Computed values

DFT (r2SCAN) predicts that half-Heusler RhScTe has a r2SCAN electronic dielectric constant of 14.95.
r2SCAN, with a whole hole gives HoAsO4 (space group I41/amd) (element: O, hole: whole) a first inflection point of the O K-edge with a full core hole of 532.4 eV, a position of the first O K-edge XANES peak (full core hole) of 532.8 eV, a cross-section σ at the first oxygen K-edge NEXAFS peak with a full 1s hole of 1.189 Mb and an energy of the strongest O K-edge peak (full core hole) of 537.0 eV.
r2SCAN+rVV10 gives rhombohedral Zn4TeSe3 (space group R3m, rhombohedral) a κph,a (300 K, r2SCAN BTE) of 13.08 W m⁻¹ K⁻¹, a κph(300 K) parallel to b from the Peierls–Boltzmann equation at the r²SCAN level of 13.08 W m⁻¹ K⁻¹, a lattice thermal conductivity along [001] at 300 K obtained by solving the BTE with r2SCAN force constants of 10.22 W m⁻¹ K⁻¹, a phonon mean-free-path at a normalised accumulated thermal conductivity of 0.5 at 300 K (Peierls–Boltzmann equation, r²SCAN) of 126.5 nm, an isotopically pure average lattice thermal conductivity at 300 K (r2SCAN, BTE) of 12.67 W m⁻¹ K⁻¹ and a r2SCAN BTE 4ph share of heat-carrying phonon scattering at T = 300 K of 17.2 %.
DFT (r2SCAN) predicts that cubic Sc3Se3S (100) (space group I4_132, cubic) has a surface formation energy of 0.50 J/m².
DFT (r2SCAN) predicts that orthorhombic FeMnB2 (space group Amm2, orthorhombic) has a hyperbolic window width ΔE of 0.00 eV, a chroma C* of 2, a CIE 1976 lightness (L*) of 77, a CIE a* of 1, a b* (yellowness/blueness) of 2 and a minimum plasma energy over polarizations of 4.66 eV.
DFT (r2SCAN) predicts that orthorhombic In3CsO5 (space group Pnma, orthorhombic) has an electron effective mass for density of states calculations of 0.28 mₑ, a density of states effective mass of holes mdh of 9.06 mₑ, a minimum energy separation to the next conduction band for states near the CBM of 0.80 eV, an electron effective mass in the lightest direction of 0.28 mₑ, a heaviest principal electron mass of 0.32 mₑ and a magnitude of the exchange splitting of the conduction band edge of 0.00 eV.
DFT (r2SCAN) predicts that tetragonal Nb2SrBaO6 (space group P4/mmm, tetragonal) (element: O) has an average screening contribution to the O 1s shift of 0.64 eV.
HSE06+D3 gives tetragonal AuMgCuSiTe4 (space group I-4, tetragonal) a magnetic moment per atom of 0.00 μB per atom.
DFT (PBEsol) gives Co3Pd4 (space group C2/m) a mass per unit volume of 10.99 g/cm3, a decomposition energy ΔEd (compound minus competing phases) of 68 meV per atom and a DOS(EF) of 1.01 per eV per atom.
rev-vdW-DF2 gives tetragonal In8Mg (space group I4/mmm, tetragonal) a volume per atom of 26.0 A^3/atom.
r2SCAN+U predicts that orthorhombic NH6CuSe2O6Cl (space group Pnma, orthorhombic) has a volume per atom of 11.6 A^3/atom.
Boltzmann equation in the hybrid HSE06, with Mo's mass set to 27 predicts that rhombohedral Mo2O3 (molybdenum(III) oxide) (space group R-3c, rhombohedral) (temperature: 300, mass of: Mo, mass: 27.0) (remark: without scattering by electrons) has a ⟨κl⟩ (300 K, BTE, HSE06, one element assigned a different mass) of 61.01 W m⁻¹ K⁻¹, a largest eigenvalue of the κl tensor at 300 K (Peierls–Boltzmann equation, HSE06, mass of one species rescaled) of 77.45 W m⁻¹ K⁻¹, a phonon thermal conductivity κph in the lowest-κ direction at 300 K, from the Boltzmann equation with the HSE06 hybrid functional and a modified mass for one element of 52.79 W m⁻¹ K⁻¹, a lattice thermal conductivity anisotropy ratio κ_max/κ_min at 300 K (BTE, HSE06, one element's mass changed) of 1.47, an isotopically pure κ_lat at 300 K (orientational average, phonon BTE, HSE06, mass substitution on one element) of 64.91 W m⁻¹ K⁻¹ and an a-axis lattice thermal conductivity at 300 K (BTE, HSE06, atomic mass of one element modified) of 52.79 W m⁻¹ K⁻¹.
rev-vdW-DF2 predicts that tetragonal Nb5Se2 (space group I4/mmm, tetragonal) has a volume per atom of 18.8 A^3/atom.
DFT (PBEsol) predicts that FeIr2 (space group Cmmm) has a phonon-limited current spin polarization P, maximized over direction of 0.00 %, a magnitude of the average transport spin polarization (electron–phonon scattering only) of 0.00 % and a smallest principal value of the phonon-limited resistivity tensor at 300 K of 39.86 μΩ cm.
DFT (r2SCAN) predicts that rhombohedral Hg2Ni3S2 (space group R-3m, rhombohedral) has a mass per unit volume of 9.17 g/cm3, a decomposition energy ΔEd (compound minus competing phases) of 18 meV per atom, an E_coh of 3.26 eV per atom and a DOS(EF) of 0.43 per eV per atom.
hybrid DFT (HSE06) predicts that Al4GeO8 (space group C2/m) has a theoretical E_gap of 5.95 eV.
DFT (PBEsol) predicts that orthorhombic InCa2N (space group Cmcm, orthorhombic) has a mass per unit volume of 4.07 g/cm3, a decomposition energy ΔEd (compound minus competing phases) of -17 meV per atom and a DOS(EF) of 0.31 per eV per atom. In experiments on InCa2N (orthorhombic), the density is 3.915 g/cm³ (single crystal, 160 K, X-ray density from lattice parameters).
r2SCAN+rVV10 gives tetragonal CdCuAgSiTe4 (space group I-4, tetragonal) an E_f of -0.20 eV per atom.
DFT (r2SCAN) gives orthorhombic Ru5Sc2B4 (space group Pbam, orthorhombic) a bulk modulus of 261 GPa.
DFT (r2SCAN) predicts that Sc5GaS4 (space group I4/m) has an E_f of -1.83 eV per atom.
BSE on r2SCAN gives orthorhombic BaSi6N8 (space group Imm2, orthorhombic) a linear dichroism at the N 1s absorption edge of 0.89 Mb and a Bethe-Salpeter exciton binding energy Eb of the first N 1s absorption peak of -2.4 eV.
Meep, on r2SCAN+U with the gap of HSE06 predicts that triclinic Mo2V4O13 (space group P1, triclinic) has a WGP extinction ratio at 365 nm of 4.9 dB and a TM transmittance of the wire-grid polarizer at 365 nm of 79 %.
DFT (r2SCAN) predicts that orthorhombic Ni3(BO3)2 (nickel orthoborate) (space group Pnnm, orthorhombic) has a volume per atom of 9.0 A^3/atom. Experimentally, it has a volume of 9.07 Å³/atom (diffraction).
AMSET without the carriers' screening of phonons (r2SCAN's bands fitted to HSE06's, with spin-orbit coupling) predicts that tetragonal ZnCd2MgSe4 (space group I-42m, tetragonal) (temperature: 600, bands: hse06, carriers: electrons, doping: 19) has an n-type Seebeck coefficient S (10¹⁹ cm⁻³, 600 K, AMSET) of -165 μV K⁻¹, a maximum n-type power factor at 600 K (AMSET) of 3.7 μW/(cm K²), a maximum n-type power factor along the best axis at 600 K (AMSET) of 3.7 μW/(cm K²), an AMSET n-type PF_best/PF_worst at 600 K and the optimal doping for the best axis of 1.1 and a maximum n-type thermoelectric figure of merit at 600 K for an assumed κL of 0.19.